Computed values

FeSbO4 (#65) by r2SCAN+U → density 6.01 g/cm³; vs observed: FeSbO4 (rutile, P42/mnm): density = 6 g/cm³ (powder)
YFe2B2 (#139) by DFT (r2SCAN) → volume 12 Å³/atom
ReMnB (#69) by DFT (r2SCAN) → density 12.81 g/cm³, energy above competing phases -10 meV/atom, cohesive energy 5.98 eV/atom, states at Fermi level 0.35 per eV per atom
Sr4Sn3VO12 (#4) by a learned potential, harmonic, on a structure that the potential relaxed and DFT didn't → lowest optical phonon at Γ (negative if imaginary) by a learned potential 61 cm⁻¹, highest phonon at Γ without the LO shift by a learned potential 891 cm⁻¹, lowest phonon among the waves that double the cell (negative if imaginary) by a learned potential 58 cm⁻¹, most imaginary phonon (negative, or 0 if there is none) by a learned potential 0 cm⁻¹, top of the phonon spectrum by a learned potential 892 cm⁻¹, mean phonon frequency by a learned potential 328 cm⁻¹
Sr2Rh5B4 (Fmmm) by DFT (r2SCAN) → density 7.76 g/cm³, energy above competing phases 1 meV/atom, cohesive energy 5.69 eV/atom, states at Fermi level 0.41 per eV per atom
CrReO6 (#1) by DFT (r2SCAN) → shear modulus 25.5 GPa, Young's modulus 62 GPa
KClO4 (#88) by DFT (PBE) → density 2.35 g/cm³, cohesive energy 3.08 eV/atom; vs observed: KClO4 (Pnma): density = 2.524 g/cm³ (284 K)
Ti2O(PO4)2 (#87) by DFT (r2SCAN) → volume 18 Å³/atom; vs observed: Ti2O(PO4)2 (P-1): volume = 14.88 Å³/atom (diffraction)